PET-OMat-S (machine-learned potential) run on CuIn₄ (space group No. 229) finished: lowest optical phonon at the zone centre (negative if imaginary) = -36.68 cm⁻¹
DFT-LDA run on YLiO₂ (space group No. 194) finished: formation energy = -3.13 eV/atom
SevenNet-0 (machine-learned potential) run on CdCu₄O₅ (space group No. 139) finished: volume = 10.5 Å³/atom
PBEsol+D3 run on NaCl (space group R3m), +1.5% biaxial strain in the (11-20) plane finished: calculated smallest direct gap = 4.926 eV; vs measured: unstrained NaCl (rock-salt, Fm-3m): band gap = 8.5 eV (approximate)
r2SCAN meta-GGA run on CuC₂N₃ (space group No. 62), external pressure of 12 GPa finished: lattice constant a = 15.15 Å, lattice constant b = 3.011 Å, lattice constant c = 5.189 Å, density = 3.637 g/cm³, mean distance to the nearest neighbour = 1.299 Å, shortest distance from C to its first shell of neighbours = 1.168 Å
r2SCAN meta-GGA run on ScNi₅ (space group No. 191) finished: net magnetic moment = 0.31 μB/atom
DFT (PBEsol) run on Ba₂RuCoO₆ (space group No. 225) finished: formation energy = -1.88 eV/atom
HSE06 hybrid DFT run on FeCoO₄ (space group No. 44) finished: net magnetic moment = 0.17 μB/atom
r2SCAN meta-GGA run on Nb3Mo2Ru (space group Cmmm), +1.5% biaxial strain in the (001) plane finished: lattice constant a = 4.586 Å, lattice constant b = 13.79 Å, lattice constant c = 6.338 Å, density = 9.470 g/cm³, mean distance to the nearest neighbour = 2.780 Å, shortest distance from Ru to its first shell of neighbours = 2.783 Å
DFT (PBEsol) run on LaBi₂O₄Cl (space group No. 123) finished: calculated band gap = 1.16 eV; vs measured: LaBi2O4Cl (P21/c): band gap = 2.79 eV (powder, optical absorption edge)
r2SCAN meta-GGA run on UBi₂O₆ (space group No. 164), biaxially strained by +3% in the (0001) plane finished: hole mass (harmonic mean over directions) = 1.785 m_e, energy relative to the unstrained cell = 18.36 meV/atom, mean in-plane stress, positive in tension = 6.791 GPa
r2SCAN meta-GGA run on Cs₄K₂SbP (space group No. 187), uniaxial strain ∥ [0001]: -1% finished: energy relative to the unstrained cell = 0.344 meV/atom, uniaxial stress, positive in tension = -0.208 GPa
r2SCAN meta-GGA run on GaAl₅P₅N (space group No. 156) finished: calculated smallest direct gap = 1.071 eV
r2SCAN meta-GGA run on PdNi₃B₂ (space group No. 42), uniaxial strain ∥ [100]: -2% finished: volume = 9.3 Å³/atom
PET-OMAD-S (machine-learned potential) run on Nb₃Ti₂Mo₂ (space group No. 166) finished: formation energy = -0.06 eV/atom
DFT (PBEsol) run on PbCd₃S₄ (space group No. 6), +2.25% biaxial (001) strain at constant perpendicular cell length finished: calculated smallest direct gap = 1.506 eV
DFT (PBEsol) run on MnFe5PtCo (space group Amm2) finished: lattice constant a = 2.834 Å, lattice constant b = 8.178 Å, lattice constant c = 8.155 Å, density = 10.34 g/cm³, mean distance to the nearest neighbour = 2.439 Å, shortest distance from Mn to its first shell of neighbours = 2.418 Å
DFT-LDA run on ZrTi₃Te₈ (space group No. 166) (remark: doubtful: it includes the strain energy of another functional's geometry) finished: formation energy = -0.71 eV/atom
r2SCAN meta-GGA run on RuIrNi₄Al₂C (space group No. 123), +3.6% axial strain along [110] at fixed cross-section finished: density of states within about 0.4 eV of the Fermi level = 0.622 states/eV per atom, energy relative to the unstrained cell = 14.12 meV/atom, uniaxial stress, positive in tension = 10.17 GPa
r2SCAN meta-GGA run on TiMoIrO9 (space group P4mm) finished: volume = 13.8 Å³/atom
PBEsol+DMFT run on Ti₂VMoS₈ (space group No. 25) finished: largest lasting moment of a d shell in the paramagnet = 0.267 μB, largest instantaneous moment of a d shell = 1.799 μB, mass enhancement of the quasiparticles = 1.246
r2SCAN meta-GGA run on W₃Ti₂Si₂C₇ (space group No. 160), +2% axial strain along [0001] at fixed cross-section finished: density of states within about 0.4 eV of the Fermi level = 0.387 states/eV per atom, energy relative to the unstrained cell = 5.639 meV/atom, uniaxial stress, positive in tension = 7.218 GPa
SevenNet-l3i5 (machine-learned potential) run on Mn₃SeO₈ (space group No. 3) (remark: not the ground state) finished: volume = 10.5 Å³/atom
r2SCAN meta-GGA run on Hg₆SSeTe₄ (space group No. 156) finished: density = 7.661 g/cm³, mean distance to the nearest neighbour = 2.750 Å, lattice constant a = 4.529 Å, lattice constant c = 22.27 Å, mean distance from the Hg site to its 4 nearest neighbours = 2.780 Å
PET-OMAD-S+D3(BJ) (machine-learned potential) run on B1 RbF, +2% axial strain along [001] at fixed cross-section finished: energy relative to the unstrained cell = 1.739 meV/atom, uniaxial stress, positive in tension = 1.252 GPa
r2SCAN meta-GGA run on SiC2N4 (space group Pn-3m), +2% biaxial strain in the (001) plane finished: volume = 20.8 Å³/atom
DFT-LDA run on B2 RhAl (space group Pm-3m), +1.5% biaxial strain in the (001) plane finished: density of states within about 0.2 eV of the Fermi level = 0.372 states/eV per atom, mean Fermi velocity = 4.716 10⁵ m/s
TM run on IrAl₂BiO₈ (space group No. 65), lattice parameters set to IrIn₂BiO₈ values finished: net magnetic moment = 0.16 μB/atom
r²SCAN+SOC run on TiIn₂AlO₆ (space group No. 146), biaxially strained by +2% in the (0001) plane finished: density of states within about 0.2 eV of the Fermi level = 0.410 states/eV per atom, largest spin moment on one atom = 0.730 μB, largest orbital moment on one atom, in size = 0.030 μB
rVV10 run on C2H6N10O2 (space group P-1) finished: formation energy = 0.05 eV/atom; vs measured: formation enthalpy = 425.7 kJ/mol, or 0.2206 eV/atom (oxygen bomb combustion calorimetry)
DFT (PBEsol) run on ZrGeO₄ (space group No. 65) finished: lowest optical phonon at the zone centre (negative if imaginary) = 122.7 cm⁻¹, mean electronic relative permittivity = 4.937, long-wavelength refractive index (mean over directions) = 2.222
r²SCAN+rVV10 run on In₃GaAs₃Bi (space group No. 123) finished: density of states within about 0.2 eV of the Fermi level = 0.503 states/eV per atom